PBE+D3(BJ) run on manganese sulfide MnS2 (No. 2), sheet, 1L nanosheet finished: formation enthalpy = -0.6 eV per atom
vdW-DF run on CuAu-I ordered InGaAs2 (P-4m2), Zn substituting for Ga, 1 in 8 (remark: doubtful: it includes the strain energy of another functional's geometry) finished: energy of substitution = 0.7 eV
DFT (PBE) run on yttrium nickel bismuth antimonide Y2Ni2BiSb (No. 160), (11-20) face, 4.5 Å slab finished: ionisation energy = 3.5 eV
PET-MAD-S 1.6 (machine-learned potential) run on rock salt AgCl (No. 225), (001) face, 11.2 Å slab finished: surface energy σ = 0.2 J/m²
DFT (PBEsol) run on BaHfS3 (I4/mcm), neutral Hf vacancy, 30-atom cell (remark: doubtful) finished: total spin magnetic moment of the cell = 0.260 μB, largest atomic spin magnetic moment = 0.036 μB
HSE06@PBE run on BiBr3Cl9Cs4Nb (No. 8) finished: calculated bandgap = 1.8 eV
DFT (PBEsol) run on B3 AlP, substitutional In on the Al site, 1 of 16 replaced finished: length of lattice vector a = 5.495 Å, doped-site bond distance d_avg, averaged over the 4 nearest neighbours = 2.516 Å, relative change in volume per atom = 1.295 %
DFT (PBE) run on rock salt AlN finished: cell volume per atom = 8 Å³ per atom; vs experimental value: AlN (P63mc): volume 10.43 Å³/atom (diffraction)
DFT (PBE) run on tantalum tungsten nitride TaW2N3 (No. 187), neutral Ta-on-W antisite, cell size N_atoms = 24 finished: mean radial shift ⟨Δr⟩ of the defect's first neighbours (negative if inward) = 0.003 Å, maximum change in position of a host atom = 0.030 Å
r2SCAN+rVV10 run on tantalum niobium vanadium nitride Ta2NbVN4 (No. 38) (remark: doubtful: it includes the strain energy of another functional's geometry) finished: alloy formation enthalpy from the Amm2 parent compounds TaNbN2 and TaVN2 = 18.23 meV per atom
PBE+D3(BJ) run on HfSSe3Ta (No. 8) finished: formation enthalpy = -1.1 eV per atom
DFT (PBEsol) run on ordered Sn0.5Ge0.5O2 (No. 31), neutral vacancy on the Sn sublattice, cell size N_atoms = 24 finished: mean radial shift ⟨Δr⟩ of the defect's first neighbours (negative if inward) = 0.035 Å, maximum change in position of a host atom = 0.371 Å
DFT (r2SCAN) run on CdPbSeTe (No. 160), neutral Te-on-Cd antisite, 28-atom supercell, referenced to the pure elements finished: ΔE_f = 2.4 eV
HSE06@PBE run on In2AlP3 (Imm2), (010) surface, 6.1 Å film finished: ionisation energy = 5.7 eV
HSE06@PBE run on ordered Ge0.5Si0.5O2 (No. 14), (001) face, 9.4 Å slab finished: ionisation energy = 8.5 eV
DFT (LDA) run on titanium molybdenum aluminum carbide Ti3Mo3Al2C4 (No. 156), substitutional W on the Mo site (site 3 of 3), 1 of 12 replaced finished: density of states within about 0.4 eV of the Fermi energy = 0.423 states/eV per atom
PBEsol+D3(BJ) run on Bi4Sb2Te9, neutral Bi-on-Sb antisite in a sheet, 30-atom cell, from the pure elements (remark: doubtful: it includes the strain energy of another functional's geometry) finished: ΔE_f = -0.3 eV
LAK run on zirconium tin sulfide ZrSn3S8 (No. 10), sheet, 2-layer slab finished: ionisation energy = 7.1 eV
DFT (PBEsol) run on ordered Cd0.5Zn0.5Te (No. 156), (11-20) face, 6.6 Å slab finished: surface energy σ = 0.3 J/m²
revPBE run on ordered Mg0.4Zn0.6O (No. 160), substitutional As on the O site (site 3 of 5), 1 of 20 replaced (remark: doubtful: it includes the strain energy of another functional's geometry) finished: energy of substitution = 5.2 eV
DFT (PBE) run on iron antimonide FeSb2, (010) film, about 10 Å thick, with phosphorus in place of the outermost antimony finished: total magnetic moment per atom = 0.1 Bohr magnetons per atom
rev-vdW-DF2 run on GeS4Sb2 (No. 160), substitutional B on the Ge site, 1 of 4 replaced finished: energy of substitution = 0.6 eV
DFT (PBEsol) run on B27 SiTi, (100) face, 9.7 Å slab finished: density of states within about 0.2 eV of the Fermi energy = 0.555 states/eV per atom
DFT (LDA) run on ordered W0.75Mo0.25Se1.25Te0.75 (No. 156), neutral vacancy on the Te sublattice (site 1 of 3), 36-atom supercell, referenced to the pure elements (remark: doubtful: it includes the strain energy of another functional's geometry) finished: ΔE_f = 2.4 eV